Simulation summary

According to PBEsol, PbSi3C2Ge2 [P3m1] (remark: doubtful: it includes the strain energy of another functional's geometry) has a ΔHf of 0.23 eV per atom.

At the rev-vdW-DF2 level, CoPSe3 [R-3] (at 2 GPa) shows a DOS near EF (about ±0.2 eV) of 0.260 states/eV per atom.

At the TPSS level, a sheet of PbI2 (+1% biaxial strain in its plane) shows an E_vac − E_VBM of 6.58 eV.

At the r2SCAN level, PtFeNi6 [Cmmm] shows a magnetic moment of 0.99 μB/atom.

At the LDA level, V2Nb3Ta2C7 [R3m] shows a DOS near EF (about ±0.4 eV) of 0.425 states/eV per atom.

At the r2SCAN level, WS3 [P4/nmm] (remark: doubtful: it includes the strain energy of another functional's geometry) shows a ΔE (vs. P6/mmm phase) of -53.55 meV/atom.

According to rev-vdW-DF2, ZnCu2O3 [P4/nmm] has a ρ of 5.308 g/cm^3, a mean nearest-neighbour distance of 1.966 Å, a unit cell dimension a of 3.879 Å, a lattice parameter c of 10.00 Å and an avg. NN distance at the Cu site (4 neighbors) of 1.956 Å.

Experiment gives CaMg2Bi2 (P-3m1) a bulk modulus of 37 GPa (synchrotron XRD in a diamond anvil cell). At the LDA level, CaMg2Bi2 [P-3m1] shows a bulk modulus B of 42 GPa.

At the PBE level, RbKRhF6 [F-43m] (-1.5% uniaxial strain along [001]) shows a magnetic moment of 0.11 μB/atom.

According to PBE0@PBE, an ultrathin sheet of GeBi2Se2Te2 has a computed Eg (direct) of 1.198 eV.

According to PBEsol, Cd4Zn2S3Se3 [P3m1] (remark: without LO-TO splitting) has a highest-frequency Γ mode without LO–TO splitting of 302 cm^-1.

According to PBE, SrNbO3 [Pm-3m] (on the lattice of SrTiO3) has an electronic density of states at the Fermi level N(EF) of 0.206 states/eV per atom.

According to MACE-MPA-0 (machine-learned potential), Pb2SnTiO6 [P4/mmm] has a softest optical mode frequency at q = 0 (negative if unstable) of -235.7 cm^-1.

According to r2SCAN, LaBiFe2O6 [R3] (+0.8% biaxial strain in the (0001) plane) has an ε⊥ (normal to the (0001) plane) of -0.657 %.

As measured, CdS (P63mc) has a shear modulus of 15 GPa, a Young's modulus of 42 GPa, a C11 of 85.65 GPa (hexagonal, single crystal, constant electric field), a C12 of 53.2 GPa (hexagonal, single crystal, constant electric field) and a C13 of 46.3 GPa (wurtzite). At the PBEsol level, wurtzite cadmium sulfide [P63mc] shows a VRH shear modulus G of 17.18 GPa, an E_VRH of 47.12 GPa, a second-order elastic constant C11 of 85.49 GPa, a second-order elastic constant C12 of 52.58 GPa and a second-order elastic constant C13 of 44.85 GPa.

According to PBEsol, HfSnSe4 [P-4m2] (at 2 GPa) has a DOS near EF (about ±0.2 eV) of 0.196 states/eV per atom.

At the GW (G0W0 from PBE) level, InAlPSb [Pmm2] shows a computed Eg (direct) of 0.669 eV.

According to CHGNet 0.3.0 (machine-learned potential), TiVC2 [R-3m] has a V/N of 9.5 Å³/atom.

At the PBEsol level, HfTa2Nb2N5 [I4mm] (+1.5% biaxial strain in the (001) plane) shows a V/N of 10.9 Å³/atom.

According to PET-OMat-S (machine-learned potential), FeMg3S8 [R-3] (remark: without LO-TO splitting) has a highest-frequency Γ mode without LO–TO splitting of 488 cm^-1.

According to PBE+D3(BJ), ordered InP0.75As0.25 [R3m] (+1% biaxial strain in the (0001) plane) has a computed band gap of 0.15 eV.

At the r2SCAN level, an ultrathin sheet of BiSbTe3 shows a computed band gap of 1.07 eV.

According to EAM (force field), WMo2 [P-3m1] (+1.5% uniaxial strain along [0001]) (remark: without LO-TO splitting) has a highest-frequency Γ mode without LO–TO splitting of 255 cm^-1.

At the PBEsol level, CsKS [F-43m] shows a ρ of 2.920 g/cm^3, a mean nearest-neighbour distance of 3.353 Å, a unit cell dimension a of 7.742 Å and an avg. NN distance at the S site (8 neighbors) of 3.353 Å.

At the GFN1-xTB (tight binding) level, an ultrathin sheet of carbon (C) (+3% uniaxial strain along a shortest lattice vector) shows a softest optical mode frequency at q = 0 (negative if unstable) of 778.4 cm^-1.

According to SCAN, Ba2RuPbO6 [P4/mmm] has a magnetic moment of 0.27 μB/atom.

According to PBEsol, TaPt2Se4Te2 [C2/m] has a ΔHf of -0.32 eV per atom.

At the MS2 level, an ultrathin sheet of ordered InSe0.5S0.5 shows a computed Eg (direct) of 2.226 eV.

According to WC, Ag6GaSn [Pmm2] (+3% biaxial strain in the (001) plane) has a DOS near EF (about ±0.2 eV) of 0.288 states/eV per atom.

According to PBE0@PBE, Cs4BiTaCl12 [R-3m] (-1% biaxial strain in the (0001) plane) has a computed Eg (direct) of 3.049 eV.

At the r2SCAN+rVV10 level, MgRuSb2 [R3m] shows a DOS near EF (about ±0.2 eV) of 0.712 states/eV per atom and a mean Fermi speed of 4.130 10⁵ m/s.

According to PBEsol, ordered NiGe0.5Si0.5 [P21/m] (+0.8% biaxial strain in the (100) plane) (remark: doubtful) has an E(ε) − E(0) of 0.977 meV/atom.